1. Mg-Sc-Cu compound Mg₂ScCu (space group No. 99): PET-OMat-S (machine-learned potential) lowest Γ-point phonon frequency excluding acoustic modes (imaginary reported as negative) 140.9 cm⁻¹
2. Co-Fe-Sn compound Co₂FeSn (space group No. 123): PET-OMat-S (machine-learned potential) arithmetic mean of the Voigt and Reuss shear moduli 51.90 GPa, Hill-averaged Young's modulus 139.4 GPa, second-order elastic constant C11 224.8 GPa, second-order elastic constant C12 67.13 GPa, second-order elastic constant C13 145.8 GPa, second-order elastic constant C33 187.4 GPa
3. Heusler LiRhGa₂: MS2 formation energy from the elements -0.58 eV/atom
4. ordered In₀.₂₅Al₀.₇₅P (space group No. 139), on the lattice of InAl3As4: AM05 average DOS within approximately ±0.2 eV of the Fermi level 0.516 states/eV per atom
5. B₈P₅Sb₃ (space group No. 6): PBEsol (remark: without LO-TO splitting) highest optical phonon frequency at Γ 812 cm⁻¹
6. strontium calcium gold nitride SrCa₂AuN (space group No. 123): MN12-L average DOS within approximately ±0.2 eV of the Fermi level 0.538 states/eV per atom
7. barium silver germanide BaAg₂Ge₂ (space group No. 139): PET-OMAD-S (machine-learned potential) lowest Γ-point phonon frequency excluding acoustic modes (imaginary reported as negative) 44.17 cm⁻¹
8. ordered Zn₀.₇₅Cd₀.₂₅As₂ (space group No. 164): HSE06 V/N 20.1 Å3/atom
9. barium nickel copper arsenide Ba₂NiCuAs₂ (space group No. 187), on the lattice of Ba2NiAuAs2: optB86b-vdW calculated band gap 0.00 eV
10. bismuth oxytelluride (space group No. 139): SG4 average DOS within approximately ±0.2 eV of the Fermi level 0.055 states/eV per atom
11. AuCuGa2O4 (space group P-6m2), at 16 GPa: HSE06 (remark: without LO-TO splitting) highest optical phonon frequency at Γ 825 cm⁻¹
12. copper(I) phosphide (space group No. 182): PBEsol formation energy from the elements 0.13 eV/atom; vs observed: Cu3P (hexagonal, P63cm): formation enthalpy = -151 kJ/mol (298 K)
13. molybdenum tin oxide MoSnO₄ (space group No. 198), +1.5% biaxial strain in the (001) plane: HSE06 calculated direct band gap 3.992 eV
14. dicobalt silicide (space group No. 225), +2% biaxial strain in the (001) plane, other dimensions held: PET-OMat-S (machine-learned potential) (remark: without LO-TO splitting) highest optical phonon frequency at Γ 391 cm⁻¹
15. lithium scandium selenide LiScSe₂ (space group No. 166): PBEsol second-order elastic constant C13 25.05 GPa, second-order elastic constant C33 77.87 GPa, second-order elastic constant C44 26.77 GPa, Hill-averaged Poisson ratio 0.230, speed of sound (longitudinal, polycrystalline) 4.646 km s⁻¹, transverse acoustic velocity vT in polycrystalline form 2.750 km s⁻¹
16. antiperovskite Er₃InN: HSE06 V/N 21.5 Å3/atom; vs observed: volume = 21.25 Å³/atom (diffraction)
17. LuPd2Sn (space group Fm-3m), +1.5% shear strain between [001] and [110]: MACE-MPA-0 (machine-learned potential) strain energy per atom 0.648 meV per atom, shearing stress 0.740 GPa
18. SnAu2InSb2 (space group P-4m2): PBEsol Drude ħω_p (rms average over x, y and z) 5.462 eV, bare in-plane plasma frequency ωp,ab 5.418 eV, bare c-axis plasma frequency ωp,c 5.548 eV, direction-averaged ρλ 13.26 10⁻¹⁶ Ω m², (ρλ)_ab 13.05 10⁻¹⁶ Ω m², out-of-plane (c-axis) ρλ product 13.71 10⁻¹⁶ Ω m²
19. Bi3Sb2Se (space group P-3m1): LDA average DOS within approximately ±0.2 eV of the Fermi level 0.565 states/eV per atom
20. niobium chromium carbide Nb₃CrC₄ (space group No. 221), +2% biaxial strain in the (001) plane, other dimensions held: AM05 magnetization M 0.26 μ_B/atom
21. Mo-Co-Cu compound Mo₂Co₃Cu (space group No. 166): AM05 average DOS within approximately ±0.2 eV of the Fermi level 1.506 states/eV per atom, spin polarization P close to the Fermi level -20.47 %, largest local magnetic moment (spin contribution) 0.526 Bohr magnetons
22. Nb3Mo5 (space group Cmmm): HSE06 calculated band gap 0.00 eV
23. Pd-Cu compound PdCu₃ (space group No. 139): MACE-MPA-0 (machine-learned potential) (remark: without LO-TO splitting) highest optical phonon frequency at Γ 225 cm⁻¹
24. MgYLu2O (space group P4/mmm): r2SCAN formation energy from the elements -1.26 eV/atom
25. TaMoS₃Te (space group No. 156): r²SCAN+D3(BJ) (remark: doubtful: two programs disagree under rVV10) average DOS within approximately ±0.2 eV of the Fermi level 0.256 states/eV per atom
26. lithium copper bismuth sulfide LiCu₂BiS₄ (space group No. 121), +0.75% biaxial strain in the (001) plane: HSE06 (remark: doubtful) calculated band gap 0.25 eV
27. ordered SrS₀.₂₅Se₀.₇₅ (space group No. 65): r2SCAN lowest Γ-point phonon frequency excluding acoustic modes (imaginary reported as negative) 72.59 cm⁻¹, mean electronic dielectric constant ε∞ 4.588, n_avg (long-wavelength limit, mean over directions) 2.142
28. silicon diselenide (space group No. 122), +2.4% biaxial strain in the (001) plane: r2SCAN calculated direct band gap 2.991 eV
29. In₇P₆As (space group No. 160): PBEsol0 calculated band gap 1.57 eV
30. copper indium oxide (space group No. 166), on the lattice of CuTlO2: BEEF-vdW (remark: without LO-TO splitting) highest optical phonon frequency at Γ 521 cm⁻¹; vs observed: unstrained CuInO2 (3-layer polytype, R-3m): highest zone-centre phonon = 678 cm⁻¹ (powder, Raman)
31. Ac4SeS3Cl4 (space group P-43m): PBEsol K0 59 GPa
32. barium magnesium sulfide Ba₂MgS₃ (space group No. 71): r2SCAN (remark: without LO-TO splitting) highest optical phonon frequency at Γ 259 cm⁻¹